[HSE06, on the structure from r2SCAN+U, of the electrons alone, at long wavelengths] Fe2O2(TeO3) (space group P21/c): optical anisotropy Δn = 0.097, refractive index = 2.242
[r2SCAN+rVV10] chalcopyrite InGaP2 (space group I-42d), (102) surface: surface energy = 0.93 J m⁻²
[r2SCAN+U] Mn3TeO6 (01-12) (space group R-3, rhombohedral): surface energy = 1.00 J m⁻²
[DFT-r2SCAN] AgHg2InS4 (space group I-42m): ρ = 6.17 g/cc, energy above the lowest-energy combination of other phases = 17 meV per atom, cohesive energy of the solid = 2.64 eV/atom
[DFT-r2SCAN] La3NS3 (space group Pnma, orthorhombic): ρ = 5.14 g/cc, energy above the lowest-energy combination of other phases = -24 meV per atom, cohesive energy of the solid = 5.98 eV/atom
[r2SCAN+D4] BiGeTe3 (0001) (space group R-3, rhombohedral): ionisation energy = 5.25 eV
[r2SCAN+rVV10] Zn2SrAs2 (space group P-3m1, trigonal): compression modulus = 64 GPa
[DFT-HSE06] MgBe2N2 (space group P-3m1): calculated smallest valence-to-conduction band separation at the same k-point = 6.60 eV
[r2SCAN+rVV10] Bi2Mg2Ca (space group P-3m1, trigonal): magnetic moment = 0.00 μB per atom
[r2SCAN+U] Pt3Zn2O8 (space group C2/m, monoclinic): formation energy per atom = -1.00 eV/atom
[r2SCAN+DMFT at 600 K with no U on the anions, paramagnetic, from the conductivity under 0.5 eV] TiSc4N5 (space group I4/m, tetragonal), double counting: following, bands: r2scan, kelvin: 600, wavelength: 5000: ħω_p (DMFT, σ(ω) integrated from 0 to 0.5 eV) = 4.17 eV
[DFT-HSE06] Ac3BiO7 (space group Cmcm), temperature: 300: κ_L,c (300 K, BTE, HSE06) = 3.00 W/mK
[optB86b-vdW] AlBa2 (space group C2/m, monoclinic): atomic volume = 45.3 Å³ per atom
[r2SCAN+rVV10] Zr2Si (211) (space group I4/mcm, tetragonal): surface energy = 2.29 J m⁻²
[Boltzmann equation in r2SCAN] CrSc3Mg2S8 (space group R-3m, rhombohedral) (remark: without scattering by spins): κ_L anisotropy (max/min) at 300 K from the r²SCAN phonon BTE = 1.02, smallest eigenvalue of the κ_L tensor at 300 K (r2SCAN-BTE) = 11.51 W/mK, avg. lattice thermal conductivity (LTC) at 300 K with the r2SCAN meta-GGA = 11.6 W/mK
[r2SCAN+rVV10] Mo2Nb3 (space group P-3m1, trigonal): ρ = 9.02 g/cc, energy above the lowest-energy combination of other phases = 520 meV per atom, cohesive energy of the solid = 6.06 eV/atom, Fermi-level density of states = 1.19 per eV per atom
[DFT-r2SCAN] KMgBi (space group P4/nmm): compression modulus = 22 GPa
[Boltzmann equation in the hybrid HSE06] SnNb2O6 (space group C2/c), temperature: 300: average lattice thermal conductivity at 300 K from the Boltzmann transport equation (HSE06) = 1.86 W/mK, lowest principal lattice thermal conductivity (LTC) at 300 K from an HSE06 phonon BTE calculation = 1.45 W/mK, max-to-min anisotropy ratio of the phonon thermal conductivity at 300 K from HSE06 BTE calculations = 1.73, avg. phonon linewidth/frequency (300 K, BTE, HSE06) = 5.00 %, HSE06 BTE fraction of phonon thermal conductivity arising from intermode tunneling at 300 K = 33.83 %
[DFT-PBEsol] LaPd5 (space group P6/mmm): logarithmically averaged phonon energy ħω_log = 8.2 meV, defect-free London length λ_L = 62 nm, superconducting coherence length in the clean limit = 251 nm, superconducting gap anisotropy on the Fermi surface = 117 %, λ_ep⟨(ħω)²⟩ = 73 meV²
[phonons at Γ and the response to a field (r2SCAN+rVV10)] Bi2OSe2 (space group C2/m, monoclinic), temperature: 600, bands: hse06, carriers: electrons, doping: 19: static permittivity entered in the AMSET transport calculation = 32.8, effective phonon energy for polar optical scattering = 25 meV
[r2SCAN+rVV10] CaCeP2O8 (space group I-4m2, tetragonal): compression modulus = 135 GPa
[r2SCAN+U] Cr2CaO6 (space group C2/m, monoclinic): atomic volume = 11.7 Å³ per atom
[DFT-r2SCAN] Pd2GaSe (space group P21/m), no spin: ρ = 8.67 g/cc, cohesive energy of the solid = 3.81 eV/atom, Fermi-level density of states = 0.508 per eV per atom
[the Boltzmann equation for a metal (on r2SCAN's electron-phonon coupling, with PBEsol's spin-orbit correction)] SrGaSn (space group P63/mmc): r2SCAN electron mean free path at 300 K, including any spin-orbit correction = 12.0 nm, intrinsic (phonon-limited) resistivity ρ_e-ph at T = 300 K (r²SCAN plus SOC correction, if any) = 73.23 micro-ohm cm, ρ(300 K) for 8 nm × 8 nm wire (r2SCAN, SOC-corrected where applicable) = 85.2 micro-ohm cm, Drude momentum relaxation time of electrons at 300 K in r2SCAN, with any spin-orbit coupling correction included = 18.7 fs, maximum-to-minimum directional resistivity ratio from r2SCAN with any spin-orbit coupling correction = 2.11, ρ_ph(300 K) along the best-conducting direction (r2SCAN, SOC-corrected where applicable) = 47.60 micro-ohm cm
[G₀W₀@r2SCAN] YAlTe3 (space group Ama2): G₀W₀ onset energy for fast impact ionization by hot electrons = 5.23 eV, calculated G0W0 quasiparticle gap used in the ionisation rate calculation = 2.17 eV, onset of fast hole impact ionization (II) in one-shot GW = 4.6 eV, electron lifetime τ(E_c + 15 eV) from G_0W_0 = 0.52 fs
[DFT-r2SCAN] SrZrTeO6 (space group P312): compression modulus = 95 GPa
[Boltzmann equation in r2SCAN] spinel Ga2ZnO4: coherence fraction κ_C/(κ_P + κ_C) at 300 K from r2SCAN BTE calculations = 3.30 %, κ_L anisotropy (max/min) at 300 K from the r²SCAN phonon BTE = 1.00, smallest eigenvalue of the κ_L tensor at 300 K (r2SCAN-BTE) = 23.68 W/mK, average phonon linewidth-to-frequency ratio at 300 K from the Boltzmann transport equation with r2SCAN = 1.54 %, isotropic average of the lattice thermal conductivity tensor at 300 K (Boltzmann transport, r2SCAN meta-GGA) = 23.68 W/mK; vs measured: thermal conductivity = 22.9 W/(m K) (single crystal, 295 K, 2-omega method)
[r2SCAN+U] MgMnFeTaO6 (space group R3): compression modulus = 179 GPa
[r2SCAN+rVV10] Al2BiSe4 (space group P4/nnc, tetragonal): modulus of elasticity in shear = 21 GPa, Young modulus = 50 GPa
[perturbation theory (r2SCAN)] Sr2Bi2Te5 (space group P-3m1), temperature: 600, bands: hse06, carriers: electrons, doping: 19: ε_∞ (AMSET input) = 11.8
[DFT-r2SCAN] Ga2SrTe4 (space group Cccm, orthorhombic): compression modulus = 26 GPa
[r2SCAN+rVV10] Ta2ThO7 (20-1) (space group C2/m, monoclinic): surface energy = 1.13 J m⁻²